Computed values

| crystal | symmetry | system | method | remark | result | experiment |
|---|---|---|---|---|---|---|
| Mg$_{3}$ZnSe$_{4}$ | #166 | - | optB86b-vdW | - | volume 20 Å^3/atom | - |
| TlInS | #63 | on the lattice of KInS | HISS | - | calculated energy band gap 0.0 eV | - |
| Mg3Ti4Al | P4/mmm | - | PBEsol | - | DOS within ~0.2 eV of E$_{F}$ 0.896 states/eV per atom; modulus of rigidity (Hill average) 32.48 GPa; Young's modulus (Voigt–Reuss–Hill average) 86.17 GPa; elastic modulus C$_{11}$ 91.13 GPa; elastic modulus C$_{12}$ 79.77 GPa; elastic modulus C$_{13}$ 78.40 GPa | - |
| Hf$_{4}$IrAu | #123 | - | PET-OMat-S (machine-learned potential) | without LO-TO splitting | top zone-centre optical mode 172 cm^-1 | - |
| zincblende cadmium selenide | - | +3% uniaxial strain along [110] | PBE0 | - | calculated energy band gap 2.0 eV | unstrained CdSe (zincblende, F-43m): band gap 1.7 eV (300 K) |
| Ba$_{2}$NF | #166 | at 8 GPa | r2SCAN+D4 | - | volume 20 Å^3/atom | - |
| LiMg$_{3}$Sc$_{4}$Pt$_{4}$ | #2 | - | r²SCAN | - | ΔE$_{f}$ -0.9 eV atom⁻¹ | - |
| rocksalt zirconium monocarbide | #225 | - | HSE06 | - | DOS within ~0.4 eV of E$_{F}$ 0.095 states/eV per atom | - |
| SnZnS$_{2}$ | #5 | - | PBEsol | - | hole conductivity effective mass (directional harmonic mean) 0.479 m₀; modulus of rigidity (Hill average) 21.21 GPa; Young's modulus (Voigt–Reuss–Hill average) 55.74 GPa; Voigt-Reuss-Hill Poisson ratio ν$_{VRH}$ 0.314; longitudinal wave speed c$_{L}$ in a polycrystal 4.094 km/s | - |
| HfZrCdAg | #99 | - | PET-MAD-S 1.6 (machine-learned potential) | doubtful: it relaxed to a cell whose proportions differ from the given one's by over 8% | ΔE$_{f}$ -0.1 eV atom⁻¹ | - |
| MoSi2-type AlAu2 | I4/mmm | - | EAM (force field) | - | wavenumber of the lowest-lying optical phonon at the Brillouin zone centre (negative if imaginary) 95.27 cm^-1 | - |
| YNiB$_{2}$ | #38 | +0.75% uniaxial strain along [100] | CHGNet 0.3.0 (machine-learned potential) | without LO-TO splitting | top zone-centre optical mode 882 cm^-1 | - |
| Sr$_{3}$In | #123 | - | HSE06 | - | DOS within ~0.2 eV of E$_{F}$ 0.787 states/eV per atom; ⟨v$_{F}$⟩ 4.051 10⁵ m/s | - |
| PbCdSn2Te4 | P2/m | -0.8% uniaxial strain along [001] | r²SCAN | - | lattice constant a 7.759 Å; b lattice parameter 4.504 Å; cell parameter along the c axis 7.725 Å; ρ 6.967 g/cm³; mean distance to the closest neighbouring atom 3.136 Å; shortest Te–X distance (X in the first shell) 3.101 Å | - |
| Mn$_{2}$InGa | #123 | - | PET-OMat-S (machine-learned potential) | without LO-TO splitting | top zone-centre optical mode 227 cm^-1 | - |
| NaAsS$_{2}$ | #15 | - | HSE06 | - | calculated energy band gap 1.8 eV | NaAsS2 (P21/c): band gap 2.23 eV |
| MoNbAl$_{6}$ | #65 | - | LDA | - | volume 15 Å^3/atom | - |
| NiNbAl$_{2}$ | #123 | - | PET-OMat-S (machine-learned potential) | - | wavenumber of the lowest-lying optical phonon at the Brillouin zone centre (negative if imaginary) 116.9 cm^-1 | - |
| MnZnSi | #139 | - | PBEsol+SOC | - | DOS within ~0.2 eV of E$_{F}$ 0.643 states/eV per atom; highest spin magnetic moment among all atomic sites 0.431 μ_B; maximum absolute local orbital moment 0.013 μ_B | - |
| ditantalum silicide (Ta$_{2}$Si) | #140 | +2.4% uniaxial strain along [100] | r²SCAN | - | wavenumber of the lowest-lying optical phonon at the Brillouin zone centre (negative if imaginary) 114.0 cm^-1 | - |
| InGaNAs | Pmc21 | - | HSE12s | - | calculated smallest valence-to-conduction band gap at the same k-point 0.433 eV | - |
| KRhTe2 | P-3m1 | - | PBEsol | - | elastic modulus C$_{13}$ 26.57 GPa; elastic modulus C$_{33}$ 60.18 GPa; elastic modulus C$_{44}$ 21.87 GPa; Voigt-Reuss-Hill Poisson ratio ν$_{VRH}$ 0.268; longitudinal wave speed c$_{L}$ in a polycrystal 3.655 km/s; speed of sound (shear waves, polycrystal) 2.057 km/s | - |
| TiTaCSe$_{2}$ | #156 | - | rVV10 | - | volume 17 Å^3/atom | - |
| Ca$_{2}$MnO$_{3}$ | #164 | - | RPA@r2SCAN | - | ΔE$_{f}$ -2.8 eV atom⁻¹ | - |